First-principles data

ScAlO3 (space group R-3) by WC => isotropic shear modulus μ (Hill approximation) 100.3 GPa, Hill Young's modulus E$_{H}$ 259.3 GPa, elastic stiffness c11 367.0 GPa, elastic stiffness c12 171.5 GPa, elastic stiffness c13 121.0 GPa [measured: ScAlO3 (perovskite, Pnma): shear modulus 140 GPa (isotropic aggregate)]
Sn$_{2}$SiGeO$_{8}$ (space group Pmmm, #47), -1% biaxial strain in the (001) plane by DFT (PBEsol) => lattice parameter a 2.976 Å, b-axis length 6.350 Å, lattice parameter c 6.560 Å, mass density 6.243 g cm⁻³, avg. NN distance r$_{NN}$ 1.895 Å, shortest Sn–X distance (X in the first shell) 1.977 Å
Zr$_{4}$TaC$_{5}$ (space group I4/mmm, #139) by MS2 (remark: doubtful: it includes the strain energy of another functional's geometry) => formation energy -0.87 eV atom⁻¹
ReO3-type AlF$_{3}$, -0.75% biaxial strain in the (111) plane by HSE06@PBE => calculated E$_{gap}$ 10.04 eV [measured: unstrained AlF3 (R-3c): band gap 11.0 eV (approximate value)]
Fe2CoNi (space group P4mm), +1.5% uniaxial strain along [100], other dimensions held by DFT (PBEsol) => mean density of states in a window of roughly ±0.4 eV centred on E$_{F}$ 1.071 states/eV per atom, spin polarization near the Fermi level -34.14 %, largest single-site spin moment (m$_{max}$) 2.613 μB, stress along the uniaxial loading direction (positive for tension) 4.302 GPa
Al$_{2}$NP (space group P3m1, #156) by DFT (r2SCAN) => formation energy -0.84 eV atom⁻¹
WMoSi4 (space group C2/m), +2% uniaxial strain along [100] by SCAN (remark: doubtful: the average over energy may be far from the value at the Fermi level itself, and can even change the other way) => mean density of states in a window of roughly ±0.2 eV centred on E$_{F}$ 0.077 states/eV per atom
In$_{3}$AlP$_{2}$As$_{2}$ (space group Cm, #8), +1% biaxial strain in the (001) plane by vdW-DF-C09 => hole effective mass (harmonic mean over directions) 0.126 mₑ
Sr$_{3}$AlAs$_{3}$ (space group Cmce, #64), -4.5% uniaxial strain along [100] by PET-OMAD-S (machine-learned potential) => V/N 27.4 A^3/atom [measured: unstrained Sr3AlAs3 (Cmce): volume 28.48 Å³/atom (200 K, diffraction)]
HfZrVN$_{3}$ (space group P3m1, #156) by PET-OMat-S (machine-learned potential) => elastic stiffness c44 167.4 GPa, Poisson's ratio ν$_{H}$ in the Hill approximation 0.262, polycrystalline longitudinal sound velocity 6.676 km s⁻¹, transverse acoustic velocity v$_{T}$ in polycrystalline form 3.791 km s⁻¹, θ$_{D}$ from the mean sound velocity 564.9 K
Mo$_{3}$Ag (space group P2/m, #10) by PET-OMAD-S (machine-learned potential) => bulk elastic modulus 220 GPa
cubic CdTiO$_{3}$ by DFT (PBEsol) => formation energy -2.15 eV atom⁻¹ [measured: CdTiO3 (phase not stated): formation enthalpy -1231 kJ/mol (298 K)]
ordered Ga$_{0.5}$Al$_{0.5}$N (space group P3m1, #156) by DFT (PBE) => calculated min. direct gap 2.828 eV
PbSiP$_{2}$ (space group P3m1, #156), on the lattice of PbSiAs2 by hybrid DFT (HSE06) => calculated E$_{gap}$ 0.00 eV
R8 Sn (space group R-3) by DFT (PBEsol) => mass density 6.530 g cm⁻³, avg. NN distance r$_{NN}$ 2.851 Å, lattice parameter a 11.29 Å, lattice parameter c 6.565 Å, min. NN distance for Sn 2.851 Å [measured: Sn (white tin, I41/amd): density 7.28 g/cm³ (293 K)]
NiAs-type CrTe (space group P63/mmc) by vdW-DF-C09 => frequency of the lowest Γ-point optical mode (negative values denote imaginary frequencies) 118.3 cm-1
LiPt$_{2}$ (space group Fd-3m, #227) by DFT (r2SCAN) => mean density of states in a window of roughly ±0.2 eV centred on E$_{F}$ 0.353 states/eV per atom
Ta2IrCo5 (space group Amm2) by DFT (r2SCAN) => mean density of states in a window of roughly ±0.2 eV centred on E$_{F}$ 0.770 states/eV per atom
ScCuOSe (space group Pmm2, #25) by DFT (PBE) => isotropic shear modulus μ (Hill approximation) 42.92 GPa, Hill Young's modulus E$_{H}$ 109.9 GPa, Poisson's ratio ν$_{H}$ in the Hill approximation 0.280, polycrystalline longitudinal sound velocity 5.229 km s⁻¹, transverse acoustic velocity v$_{T}$ in polycrystalline form 2.889 km s⁻¹
B$_{3}$P$_{2}$As (space group Cm, #8) by DFT (PBEsol) => formation energy -0.28 eV atom⁻¹
ZnO (space group P6$_{3}$mc, #186) by DFT (PBE) => V/N 12.3 A^3/atom
CoCu (space group P-6m2, #187) by DFT (PBE) => lattice parameter a 2.495 Å, lattice parameter c 4.251 Å, mass density 8.872 g cm⁻³, avg. NN distance r$_{NN}$ 2.495 Å
ScNi$_{5}$ (space group P6/mmm, #191), -2.4% uniaxial strain along [0001] by DFT (PBEsol) => mean density of states in a window of roughly ±0.2 eV centred on E$_{F}$ 0.984 states/eV per atom, spin polarization near the Fermi level -28.93 %, largest single-site spin moment (m$_{max}$) 0.382 μB
SrEuAl$_{8}$ (space group Cmmm, #65) by DFT (PBE) => lattice parameter a 6.224 Å, b-axis length 11.23 Å, lattice parameter c 6.223 Å, mass density 3.477 g cm⁻³, avg. NN distance r$_{NN}$ 2.773 Å, shortest Eu–X distance (X in the first shell) 3.368 Å
ordered Ga$_{0.5}$Al$_{0.5}$ (space group R-3m, #166) by rSCAN (remark: doubtful: the k-mesh, or the interpolation on it, may be too coarse) => V/N 16.7 A^3/atom
SiO2 (space group P6222), +1.5% biaxial strain in the (10-10) plane by MACE-MPA-0 (machine-learned potential) (remark: without LO-TO splitting) => top zone-centre optical mode 1152 cm-1 [measured: unstrained SiO2 (rutile (stishovite), P42/mnm): highest zone-centre phonon 967 cm⁻¹ (Raman scattering)]
Rb$_{2}$MoPAs (space group Immm, #71) by DFT (PBEsol) => density of states at the Fermi level 1.018 states/eV per atom
ZrPCl (space group P3m1, #156), -0.8% biaxial strain in the (0001) plane by DFT (LDA) => strain energy per atom 1.221 meV per atom, mean in-plane stress (negative in compression) -1.127 GPa
Mo$_{2}$O$_{3}$S$_{3}$ (space group Cmm2, #35) by PET-OMat-S+D3(BJ) (machine-learned potential) (remark: doubtful: it relaxed to a cell whose proportions differ from the given one's by over 8%; without LO-TO splitting) => top zone-centre optical mode 903 cm-1
TiV$_{3}$O$_{8}$ (space group P2/m, #10), at 15 GPa by DFT (r2SCAN) => lattice parameter a 4.386 Å, b-axis length 2.826 Å, lattice parameter c 9.098 Å, mass density 4.840 g cm⁻³, avg. NN distance r$_{NN}$ 1.879 Å, shortest O–X distance (X in the first shell) 1.846 Å
Zn$_{2}$HfSnO$_{6}$ (space group R3, #146), +2.4% biaxial strain in the (11-20) plane, other dimensions held by SevenNet-0 (machine-learned potential) => strain energy per atom 14.09 meV per atom, mean in-plane stress (negative in compression) 6.574 GPa
TiW (space group Cmmm), +3% uniaxial strain along [010] by DFT (PBE) (remark: doubtful) => strain energy per atom 9.066 meV per atom